Ga3AsSb2 [P3m1], (11-20)-oriented surface, film 6.4 angstroms in thickness / PBE / surface energy γ 0.48 J/m²
Sr3CaHF7 [Amm2], Ca(i)^{0} defect, 24-atom supercell, elemental reference states / PBEsol / formation energy 3.50 eV
WTaSe3Te [P3m1], Vac(Te)^{0} defect, 24-atom supercell, elemental reference states / vdW-DF-cx (remark: doubtful: it includes the strain energy of another functional's geometry) / formation energy 1.80 eV
hexagonal cadmium sulphide, P(S) defect, substitution level 1/18 / WC (remark: doubtful) / total magnetic moment per cell 0.375 μ_B / maximum local spin moment 0.129 μ_B
hcp La [P63/mmc], (0001) surface, 11.9 Å film / r2SCAN / average distance from each atom to its closest neighbor 3.591 angstrom / vertical distance between the film's topmost and bottommost nuclei 8.942 angstrom / shortest interatomic distance d_min 3.591 angstrom
wurtzite aluminum nitride, (10-10)-oriented surface, film 8.1 angstroms in thickness / BLYP / IP 5.26 eV [experiment: AlN (P63mc): ionisation energy 9.5 eV (air-exposed epitaxial film, unchanged after sputter and anneal, synchrotron ARUPS)]
WSi3C4 [P3m1], (11-20)-oriented surface, film 7.8 angstroms in thickness / PBE / workfunction 4.79 eV
ferroelectric orthorhombic hafnia, (100)-oriented surface, film 5.2 angstroms in thickness / PBE / conduction band minimum below the vacuum level 3.23 eV [experiment: HfO2 (phase not stated): electron affinity 2.7 eV]
LiFeP [P4/nmm], (100) surface, 5.5 Å film / r2SCAN+rVV10 (remark: doubtful) / density of states within about 0.2 eV of the Fermi energy 0.707 states/eV per atom
BiSb3Se2Te4 [Pm], atomically thin sheet, 1-layer / SevenNet-l3i5+D3(BJ) (machine-learned potential) / cleaving energy 0.46 J/m²
RuCoPdNiSi8 [Cm] / MACE-MPA-0 (machine-learned potential) / compression modulus 160 GPa
Sc3Al2N5 [Immm] / LDA / theoretical energy band gap 0.39 eV
NaCl-type lithium bromide, (001)-oriented surface, film 16.2 angstroms in thickness / SCAN (remark: doubtful: it includes the strain energy of another functional's geometry) / surface energy γ 0.16 J/m²
AgCuIn4 [I422], Cu(In)^{0} defect, 24 atoms/cell / r2SCAN / density of states within about 0.4 eV of the Fermi energy 0.384 states/eV per atom
antifluorite magnesium plumbide, In(Mg) defect, substitution level 1/16 / r2SCAN+SOC (remark: doubtful: it includes the strain energy of another functional's geometry) / ΔE_sub 0.76 eV
CO2 [P3221], (0001) surface, 4.6 Å film / HSE06@PBE / theoretical minimum direct band gap 7.775 eV
rock salt niobium monocarbide / PBE / V/N 11.2 Å³/atom [experiment: volume 11.16 Å³/atom (diffraction)]
Be5O4S [R3m], As(S) defect, substitution level 1/4 / PBEsol (remark: doubtful) / total magnetic moment per cell 0.092 μ_B / maximum local spin moment 0.018 μ_B
CdZnS2 [P3m1] / Stillinger-Weber (force field) / V/N 22.2 Å³/atom
1T-titanium diselenide [P-3m1], atomically thin sheet, N = 5 layers / LDA / density of states within about 0.2 eV of the Fermi energy 0.323 states/eV per atom
wurtzite boron phosphide, Cu(i)^{0} defect, P-rich limit, 36-atom supercell / PBE / formation energy 4.84 eV
TaNb3 [Fm-3m], (110)-oriented surface, film 4.6 angstroms in thickness / PBE / workfunction 4.62 eV
Ge9Sn2C [Cm] / SevenNet-l3i5 (machine-learned potential) / compression modulus 64 GPa
AgP2VSe6 [C2] / rev-vdW-DF2 / V/N 23.2 Å³/atom [experiment: volume 23.35 Å³/atom (diffraction)]
AgTaS3 [Cmcm], Nb substituting for Ta, 1 in 6 / r2SCAN+rVV10 (remark: doubtful: it includes the strain energy of another functional's geometry) / ΔE_sub 0.00 eV
SnPbSi2CGe3 [Pm] / LAK / density of states within about 0.4 eV of the Fermi energy 0.098 states/eV per atom
Mg3ZnO4 [Pm-3m], neutral Mg vacancy, 32-atom cell / RPBE (remark: doubtful: the moment doesn't fit the electron count, so bands are partly filled on this k-mesh) / total magnetic moment per cell 1.034 μ_B / maximum local spin moment 0.068 μ_B
2H-tungsten ditelluride [P63/mmc], atomically thin sheet, 1-layer / HSE06@PBE / conduction band minimum below the vacuum level 3.29 eV
Ca2Cu [Pnma], (010)-oriented surface, film 8.3 angstroms in thickness / PBEsol / surface energy γ 0.71 J/m²
Na3As-type sodium phosphide / MACE-MPA-0 (machine-learned potential) / enthalpy of formation -0.35 eV per atom [experiment: formation enthalpy -32 kcal/mol (Na3As type)]
Nb4W2Ta3Mo [Amm2] / PBE / V/N 17.4 Å³/atom
In2Al2S5O [C2] / PBE (remark: doubtful: it includes the strain energy of another functional's geometry) / enthalpy of formation -0.92 eV per atom